First-principles data

Compound; Symmetry; System; Theory; Remark; Result; measured
MnSi; #198; on the lattice of MnGe; r²SCAN+rVV10; -; "electronic density of states near the Fermi level (within about 0.2 eV) 0.440 states/eV per atom; degree of spin polarisation around EF -14.99 %; maximum local spin moment 2.601 μB"; unstrained MnSi (P213): ordered moment = 0.4 μB (for Mn, roughly, in the limit of 0 K)
In3NPAs; P3m1; -; LDA; -; electronic density of states near the Fermi level (within about 0.2 eV) 0.117 states/eV per atom; -
Co3PtSi4; #146; +3.38% shear strain between [11-20] and [0001]; r2SCAN; -; electronic density of states near the Fermi level (within about 0.2 eV) 0.416 states/eV per atom; -
CoPdPt; #156; -; LDA; -; "electronic density of states near the Fermi level (within about 0.2 eV) 1.167 states/eV per atom; ⟨vF⟩ 3.547 10⁵ m/s; degree of spin polarisation around EF -62.73 %; maximum local spin moment 1.977 μB"; -
In2O; #224; -; PBEsol; -; "electronic density of states near the Fermi level (within about 0.2 eV) 0.509 states/eV per atom; C11 75.47 GPa; C12 47.90 GPa; C44 -8.54 GPa"; -
IrO2; P42/mnm; -; LDA; -; electronic density of states near the Fermi level (within about 0.2 eV) 0.507 states/eV per atom; -
FeCo2Ni2; #139; -; TPSS; -; "electronic density of states near the Fermi level (within about 0.2 eV) 1.091 states/eV per atom; degree of spin polarisation around EF -70.42 %; maximum local spin moment 2.605 μB"; -
FeB-type TiSi; -; +1.2% biaxial strain in the (001) plane; r2SCAN; doubtful; electronic density of states near the Fermi level (within about 0.2 eV) 0.276 states/eV per atom; -
GaAlBi2; #156; -3% uniaxial strain along [0001]; r²SCAN+D3(BJ); -; electronic density of states near the Fermi level (within about 0.2 eV) 0.029 states/eV per atom; -
WC-type VN; P-6m2; -; revPBE; doubtful; electronic density of states near the Fermi level (within about 0.2 eV) 0.147 states/eV per atom; -
TiPtTe4; #10; -; r2SCAN; -; "electronic density of states near the Fermi level (within about 0.2 eV) 0.448 states/eV per atom; degree of spin polarisation around EF 40.38 %; maximum local spin moment 0.255 μB"; -
hcp Hf; #194; -; PBE; -; "electronic density of states near the Fermi level (within about 0.2 eV) 0.779 states/eV per atom; ⟨vF⟩ 4.007 10⁵ m/s"; -